| formula | symmetry | system | theory | remark | result | measured |
|---|---|---|---|---|---|---|
| tetragonal Ga2SrSiN4 | I-42m | - | DFT (r2SCAN) | - | hole mass (harmonic mean over directions) 1.276 m_e | - |
| HfSe2 | R-3m | +3% biaxial strain in the (0001) plane | HSE06+D3 | doubtful: two programs disagree under rev-vdW-DF2 | theoretical band gap 1.41 eV | unstrained HfSe2 (P-3m1): band gap 1.1 eV |
| orthorhombic Co4La2Sb3As | Amm2 | - | SevenNet-0 (machine-learned potential) | - | transverse speed of sound in a polycrystal 1.672 km/s; elastic Debye temperature 207.0 K | - |
| monoclinic Ta-Nb-V compound TaNbV3 | Cm | - | HSE12s | - | volume 15.1 Å³ per atom | - |
| monoclinic Cd3PFI2 | Pm | - | DFT (PBEsol) | - | theoretical smallest direct gap 0.687 eV | - |
| moganite (SiO2) | - | +1% (010) biaxial strain | r2SCAN+D3(BJ)-ATM | - | energy relative to the unstrained cell 0.772 meV/atom; mean in-plane stress, positive in tension 0.990 GPa | - |
| MgPo | F-43m | - | OFR2 | - | formation energy -0.65 eV per atom | - |
| tetragonal platinum cobalt silicide PtCo2Si2 | P4/mbm | - | DFT (PBEsol) | - | elastic constant C33 426.1 GPa; elastic constant C44 70.63 GPa; Poisson's ratio (Hill average) 0.339; longitudinal speed of sound in a polycrystal 5.858 km/s; transverse speed of sound in a polycrystal 2.891 km/s; elastic Debye temperature 427.0 K | - |
| orthorhombic SrBa3SSe3 | Pmmm | - | DFT (r2SCAN) | - | static dielectric constant 12.5 | - |
| orthorhombic hafnium vanadium nitride Hf2V2N3 | Imm2 | - | DFT (PBEsol) | - | resistivity at 300 K 77.2 μΩ cm | - |
| tetragonal zinc lanthanum indium silicide Zn2LaInSi | I4mm | - | PET-OMat-S (machine-learned potential) | - | bulk modulus 67 GPa | - |
| monoclinic Ti-Pt compound Ti2Pt3 | C2/m | - | EAM (force field) | without LO-TO splitting | highest zone-center phonon frequency 284 cm⁻¹ | - |
| cubic magnesium zinc thallium fluoride MgZnTl2F6 | Fm-3m | - | hybrid DFT (HSE06) | doubtful: it includes the strain energy of another functional's geometry | energy of mixing from MgTlF3 and ZnTlF3 in the Pm-3m structure 0.100 meV/atom | - |
| CaLaPd2As2 | P-3m1 | +2.4% uniaxial strain along [11-20] | hybrid DFT (HSE06) | - | density of states within about 0.2 eV of the Fermi level 0.218 states/eV per atom; uniaxial stress, positive in tension 2.611 GPa | - |
| orthorhombic La-Pt-Cu-Zn compound La2PtCuZn4 | Amm2 | - | r2SCAN+SOC | - | formation energy -0.53 eV per atom | - |
| rhombohedral Pd-Au-Sn compound PdAu2Sn4 | R-3m | +3% strain applied along the [0001] axis | DFT (r2SCAN) | - | lowest optical phonon at the zone centre (negative if imaginary) 22.82 cm⁻¹ | - |
| MoSi2-type Ni2Ta | - | - | DFT (r2SCAN) | - | formation energy -0.32 eV per atom | - |
| tetragonal hafnium niobium copper silicide HfNbCu2Si4 | P4mm | - | r2SCAN+SOC | - | density of states within about 0.2 eV of the Fermi level 0.179 states/eV per atom | - |
| rock-salt SrO | - | at p = 8 GPa | AM05 | doubtful | hole mass (harmonic mean over directions) 0.806 m_e | - |
| orthorhombic Ga2Al2PAs3 | Pmm2 | - | DFT (LDA) | - | volume 21.8 Å³ per atom | - |
| tetragonal Co-Ni-Hg compound CoNiHg2 | P4/mmm | - | r2SCAN+rVV10 | not the ground state | density of states within about 0.2 eV of the Fermi level 0.488 states/eV per atom; mean Fermi velocity 5.503 10⁵ m/s; spin polarisation near the Fermi level -11.14 %; largest spin moment on one atom 1.825 μB | - |
| tetragonal Ta-W-Ti compound Ta4WTi | P4/mmm | - | DFT (PBEsol) | - | elastic constant C33 259.6 GPa; elastic constant C44 60.49 GPa; Drude plasma energy (mean over directions) 6.941 eV; Drude plasma energy (in the basal plane) 7.313 eV; Drude plasma energy (along c) 6.132 eV; resistivity times mean free path, ρλ (mean over directions) 5.255 10⁻¹⁶ Ω m² | - |
| rhombohedral Cd3BeTeSe3 | R3m | - | MACE-MPA-0+D3(BJ) (machine-learned potential) | - | formation energy -0.50 eV per atom | - |
| monoclinic ZnMgCd4Se5Te | Cm | - | DFT (LDA) | doubtful: it includes the strain energy of another functional's geometry | formation energy -0.58 eV per atom | - |